Simulation summary

compound	space group	system	method	remark	result	measured
tetragonal In$_4$Al$_5$Sb$_9$	I-4m2, #119	(332) surface plane	r2SCAN+rVV10	-	surface energy 0.66 J/m2	-
Sc2AlSb3O12	P21/c	-	r2SCAN+rVV10	-	magnetic moment 0.00 μB/atom	-
orthorhombic LuZr$_2$As$_3$	Fmmm, #69	(001) surface plane, slab: large	r2SCAN	-	adsorption energy of H by r2SCAN 0.21 eV	-
rhombohedral BaSrAs	R-3m, #166	-	rev-vdW-DF2	-	density 3.55 g/cm³; energy above competing phases 97 meV/atom; states at Fermi level 0.61 per eV per atom	-
trigonal InSb$_2$Se$_6$	P-31m, #162	(0001) surface plane	r2SCAN+rVV10	-	work function 5.52 eV	-
Al2 Lu1 O6 Y1	Pmn21	-	r2SCAN	-	volume 10.1 Å³/atom	-
monoclinic CsCa$_2$Nb$_3$O$_{10}$	P2$_1$/c, #14	-	r2SCAN	-	volume 14.3 Å³/atom	-
CaCu2ZrO4	Pbcm	-	HSE06	-	calculated least direct gap 3.53 eV; calculated band gap with spin-orbit coupling 3.51 eV	-
orthorhombic V$_{48}$Ga$_{15}$BC$_{16}$	Fmm2, #42	-	r2SCAN	-	formation energy -0.49 eV/atom	-
rhombohedral Tl$_3$HgRu$_4$O$_{14}$	R-3m, #166	-	r2SCAN	the magnetic order is undecided	magnetic moment 0.20 μB/atom	-
hexagonal Zr$_3$Ta$_2$Sn$_3$	P6$_3$/mcm, #193	-	r2SCAN	-	shear modulus 25 GPa; Young's modulus 71 GPa	-
rhombohedral Yb$_6$Nb$_{13}$C$_{18}$	R-3, #148	-	r2SCAN	-	bulk modulus 217 GPa	-
cubic Hf$_4$Pt$_4$InSb$_3$	P-43m, #215	-	r2SCAN	-	formation energy -0.89 eV/atom	-
rhombohedral C60 polymer (C)	R-3m	(10-14) surface	r2SCAN+rVV10	-	semilocal electron affinity 4.41 eV; semilocal ionisation energy 5.27 eV	C (graphene): electron affinity 4.71 eV (bilayer graphene, nominal value); C70 (fullerite): ionisation energy 6.4 eV (UPS)
monoclinic Bi$_{12}$Te$_{17}$	C2/m, #12	-	r2SCAN+rVV10	-	magnetic moment 0.00 μB/atom	-
tetragonal Ba$_3$Sn$_2$O$_7$	I4/mmm, #139	(001) surface plane	r2SCAN	-	surface energy 0.54 J/m2	-
orthorhombic PbCu$_4$Au$_3$O$_{12}$	Cmmm, #65	-	r2SCAN	-	volume 11.4 Å³/atom	-
Heusler Co$_2$MnGe	-	-	r2SCAN	-	shear modulus 108 GPa; Young's modulus 277 GPa	-
monoclinic Ag$_2$GeS$_2$	C2/m, #12	-	HSE06	-	formation energy -0.24 eV/atom	-
rhombohedral SrTeI$_6$	R-3, #148	-	HSE06	-	calculated band gap 2.34 eV	-
ZrCu2P2	P-3m1	-	r2SCAN	-	magnetic moment 0.00 μB/atom	-
Li2ZnSi2Te2Se4	P1	-	r2SCAN	-	density 4.12 g/cm³; energy above competing phases 62 meV/atom; cohesive energy 3.29 eV/atom	-
cubic KSbTe$_2$	Fd-3m, #227	-	HSE06	-	calculated least direct gap 1.45 eV; calculated band gap with spin-orbit coupling 1.14 eV	-
trigonal RbNa$_2$Al$_4$Hf$_6$N$_{13}$	P-3m1, #164	-	r2SCAN+rVV10	-	formation energy -1.64 eV/atom	-
rhombohedral Cu$_6$MnSb$_6$SiF$_{42}$	R-3, #148	-	r2SCAN	-	formation energy -2.32 eV/atom	-
monoclinic RbInTe$_2$	C2/c, #15	(110) surface plane	r2SCAN+rVV10	-	surface energy 0.32 J/m2	-
CeMnGe	P4/nmm	-	the free ion's multiplets	-	free f ion's effective moment at 300 K 2.6 μB	-
CaTiN2	P4/nmm	-	r2SCAN	-	volume 13.4 Å³/atom	CaTiN2 (Pmmn): volume 13.41 Å³/atom (293 K, diffraction)
InGaAs2	F-43m	(331) surface	r2SCAN+rVV10	may be polar	surface energy 0.89 J/m2	-
trigonal PbAl$_2$S$_3$	P-3m1, #164	-	r2SCAN	-	bulk modulus 26 GPa	-
calcite-type MgCO$_3$	-	(10-14) surface plane	DD-RSH-CAM, as a correction to r2SCAN+rVV10	-	ionisation energy by DD-RSH-CAM 10.38 eV; electron affinity by DD-RSH-CAM 0.25 eV	-
GaGeSe	R-3m	-	r2SCAN	-	bulk modulus 28 GPa	-